First-principles data

tetragonal Ba₁₀MnRu₄O₂₀ [No. 139]
functional: r2SCAN+U
average Bader volume of Ba: 22.7 Å^3
average Bader volume of Mn: 7.3 Å^3
average Bader volume of Ru: 10.5 Å^3
average Bader volume of O: 12.9 Å^3

monoclinic Pd₂As₂O₇ [No. 15]
functional: r2SCAN meta-GGA
density-of-states mass of conduction electrons: 2.3 m₀
effective conduction band density of states (300 K): 8.8e+19 cm⁻³
CB1–CB2 separation: 0.29 eV
hole effective mass: 12 m₀
density of states effective mass of holes: 13 m₀
valence-band effective DOS at 300 K: 1.2e+21 cm⁻³

trigonal Ba₃Ag₂PuO₉ [No. 164]
functional: r2SCAN meta-GGA
occupation n_5f per Pu atom: 4.8
occupied Pu 5f band centre relative to EF: -3.00 eV
occupation n_2p per O atom: 4.9
occupied O 2p band centre relative to EF: -3.09 eV

triclinic C₁₄H₂₆CdN₂O₁₂ [No. 2]
functional: r2SCAN+rVV10
formation enthalpy: -0.62 eV atom⁻¹

orthorhombic RbCdAuS₂ [No. 54]
functional: r2SCAN+rVV10
compression modulus: 25 GPa

Pd4Au4Zn [I4/mmm]
functional: r2SCAN meta-GGA
bare intraband plasma frequency ħω_p: 6.29 eV
smallest eigenvalue of the unscreened plasma frequency tensor: 5.97 eV
plasmonic quality factor −ε1/ε2 at 633 nm: 0.48
solar absorptance of an opaque sample: 35 %
VLT (10 nm film): 30 %
hyperbolic spectral bandwidth Δ(ħω): 0.00 eV

monoclinic CeAg₃F₇ [No. 8]
functional: r2SCAN meta-GGA
K/G: 4.87
longitudinal wave velocity: 3.21 km s⁻¹
shear wave velocity: 1.29 km s⁻¹
Debye velocity: 1.46 km s⁻¹
Debye temp.: 172 K
theoretical minimum κL: 0.50 W m⁻¹ K⁻¹

orthorhombic GeSbTe [No. 52]
functional: r2SCAN+rVV10
minimum Ge–Te interatomic distance: 2.58 Å
minimum Ge–Sb interatomic distance: 2.66 Å

orthorhombic Ni₄Pd [No. 71]
functional: r2SCAN meta-GGA
imaginary part of the dielectric constant due to interband transitions at 0.5 eV: 58
imaginary part of the dielectric constant due to interband transitions at 0.75 eV: 41
imaginary part of the dielectric constant due to interband transitions at 1 eV: 37
imaginary part of the dielectric constant due to interband transitions at 1.25 eV: 36
imaginary part of the dielectric constant due to interband transitions at 1.5 eV: 29
imaginary part of the dielectric constant due to interband transitions at 2 eV: 20

orthorhombic Pd₃Cu₂B [No. 65]
functional: r2SCAN meta-GGA
D(EF): 0.32 per eV per atom

monoclinic RbZn₂InCl₆ [No. 15]
functional: r2SCAN+rVV10
average Bader volume of Rb: 27.1 Å^3
average Bader volume of Zn: 12.4 Å^3
average Bader volume of In: 31.6 Å^3
average Bader volume of Cl: 32.0 Å^3

double perovskite La₂CoRuO₆
functional: r2SCAN+U
magnetization M: 0.00 μB/atom

tetragonal Ti₃VPd₁₂ [No. 123]
functional: r2SCAN meta-GGA
occupation n_3d per Ti atom: 2.6
occupied Ti 3d band centre relative to EF: -2.78 eV
occupation n_3d per V atom: 3.6
occupied V 3d band centre relative to EF: -1.84 eV
occupation n_4d per Pd atom: 9.3
occupied Pd 4d band centre relative to EF: -3.37 eV

HfZn2 [P-62m]
functional: r2SCAN meta-GGA
imaginary part of the dielectric constant due to interband transitions at 3 eV: 17
imaginary part of the dielectric constant due to interband transitions at 5 eV: 9.5

monoclinic Cs₂ThCl₈ [No. 12]
functional: r2SCAN+rVV10
average Bader volume of Cs: 38.9 Å^3
average Bader volume of Th: 20.2 Å^3
average Bader volume of Cl: 34.1 Å^3

rhombohedral gallium sesquioxide [No. 160]
functional: r2SCAN meta-GGA
compression modulus: 215 GPa
experiment: Ga2O3 (C2/m): bulk modulus 182.6 GPa (single crystal, resonant ultrasound spectroscopy)

K3CeSn2Se6 [C2/m]
functional: r2SCAN+rVV10
occupation n_3p per K atom: 6.0
occupied K 3p band centre relative to EF: -14.02 eV
occupation n_5d per Ce atom: 2.1
occupation n_4f per Ce atom: 1.0
occupied Ce 4f band centre relative to EF: -1.12 eV
occupation n_5s per Sn atom: 1.7

Na2HPO4 [P21/c]
functional: r2SCAN meta-GGA
energy above the convex hull: 0.0 meV atom⁻¹
cohesive energy: 4.58 eV atom⁻¹
density: 2.61 g/cm3
experiment: Na2HPO4 (nahpoite, P21/m): density 2.58 g/cm³ (X-ray density from cell)

CaPt4As6 [C2/c]
functional: r2SCAN meta-GGA
principal component of the electric field gradient at the calcium site: -1.44 ×10²¹ V/m²
electric field gradient asymmetry η at the calcium nucleus: 0.47
magnitude of e²qQ/h at the Ca site: 1.42 MHz
highest-frequency Ca NQR line: 0.297 MHz

monoclinic Cs₃LaPu₂Se₆ [No. 12]
functional: r2SCAN+rVV10
occupation n_5f per Pu atom: 5.3
occupied Pu 5f band center relative to the valence band maximum: -0.60 eV
occupation n_4p per Se atom: 4.8
occupied Se 4p band center relative to the valence band maximum: -2.20 eV

tetragonal Mg₃HfIn₄ [No. 139]
functional: r2SCAN meta-GGA
imaginary part of the dielectric constant due to interband transitions at 3 eV: 18
imaginary part of the dielectric constant due to interband transitions at 5 eV: 3.6

MgAg5Au4 [P-1]
functional: r2SCAN meta-GGA
average Bader volume of Mg: 5.8 Å^3
average Bader volume of Ag: 16.9 Å^3
average Bader volume of Au: 20.8 Å^3

rhombohedral Sc₄PtCu₂Zn [No. 166]
functional: r2SCAN meta-GGA
intensity reflection coefficient at 450 nm: 33 %
intensity reflection coefficient at 550 nm: 41 %
intensity reflection coefficient at 633 nm: 49 %
intensity reflection coefficient at 650 nm: 51 %

Co2CrS4 [Imma]
functional: r2SCAN meta-GGA
principal component of the electric field gradient at the chromium site: 1.31 ×10²¹ V/m²
electric field gradient asymmetry η at the chromium nucleus: 0.58
magnitude of e²qQ/h at the Cr site: 4.74 MHz
highest-frequency Cr NQR line: 2.50 MHz